Pd2MnSn (Fm-3m) was studied in r2SCAN meta-GGA, where its formation energy equals -0.53 eV/atom.
Within SCAN, CdCs2Ge3Se8 (P2_12_12_1, #19) is found to have a formation energy of -0.72 eV/atom.
Within optB86b-vdW, L12 Pd3Y (Pm-3m, #221) is found to have a formation energy of -0.89 eV/atom. Experiment gives it a formation enthalpy of -316 kJ/mol (direct synthesis calorimetry).
Within r2SCAN, corrected for spin-orbit coupling, C15 Ir2Y (Fd-3m, #227) is found to have a formation energy of -0.88 eV/atom. Measurements on it find a formation enthalpy of -178 kJ/mol (give or take 0.029, by direct-synthesis calorimetry).
Within RPA, CeIn3 (Pm-3m) (on the r2SCAN structure) (remark: from fcc In) is found to have a formation energy of -0.50 eV/atom. Measurements on it find a formation enthalpy of -47.88 kcal/mol (AuCu3 type, 298 K, DTA).
Ta2Mn3O8 (I4_1/a, #88) was studied in r2SCAN+D3 (remark: D3 may have made this false), where its formation energy equals -2.62 eV/atom.
Within BLYP, Tm2ZnS4 (Pnma) is found to have a formation energy of -1.80 eV/atom.
Within optB88-vdW, CsCl-type FeTi is found to have a formation energy of -0.48 eV/atom. Measurements on it find a formation enthalpy of -45 kJ/mol (298 K, solution calorimetry in liquid Al).
Within BEEF-vdW, Bi2ZnB2O7 (Pba2) is found to have a formation energy of -1.80 eV/atom.
Within MS2, zirconium tetrachloride (P2/c, #13) is found to have a formation energy of -1.94 eV/atom. In the lab, it shows a formation enthalpy of -980.52 kJ/mol, or -2.0325 eV/atom (polycrystal, 298.15 K, chlorination calorimetry).
Hg3Tl2S4 (C2/c, #15) was studied in DFT (PBE) (remark: it relaxed far from the starting structure), where its formation energy equals -0.23 eV/atom.
olivine-type cadmium orthogermanate was studied in B3LYP, where its formation energy equals -1.49 eV/atom.
cubic perovskite potassium manganese fluoride (Pm-3m, #221) was studied in r2SCAN0, where its formation energy equals -3.19 eV/atom.
spinel cadmium ferrite was studied in revPBE, where its formation energy equals -1.04 eV/atom. In experiments on it, the formation enthalpy is -1069.8 kJ/mol.
Bi12SiO20 (I23) was studied in rev-vdW-DF2, where its formation energy equals -1.48 eV/atom.
Within HSEsol, monoclinic germanium phosphide is found to have a formation energy of -0.02 eV/atom. When it is measured, the formation enthalpy is -21 kJ/mol (298.15 K).